Simulation summary

We ran r²SCAN on Ga<sub>4</sub>Pt<sub>6</sub>CaSr (space group P6/mmm) and found that its cell volume per atom is 18 A^3/atom.
When SnS<sub>2</sub> (space group R-3m) is calculated with HSE06+D3(BJ), the calculated energy gap is 2.3 eV. In the lab, SnS2 (P-3m1) shows a band gap of 2.14 eV (300 K, optical absorption).
When Al<sub>2</sub>MnV (space group P4/mmm) (+3% (001) biaxial strain) is calculated with r²SCAN (remark: doubtful), the cell volume per atom is 14 A^3/atom.
We ran PET-OMat-S (machine-learned potential) on AlTiO₃ (space group Pnma) ((001) in-plane biaxial strain of +4.5%) and found that its cell volume per atom is 10 A^3/atom.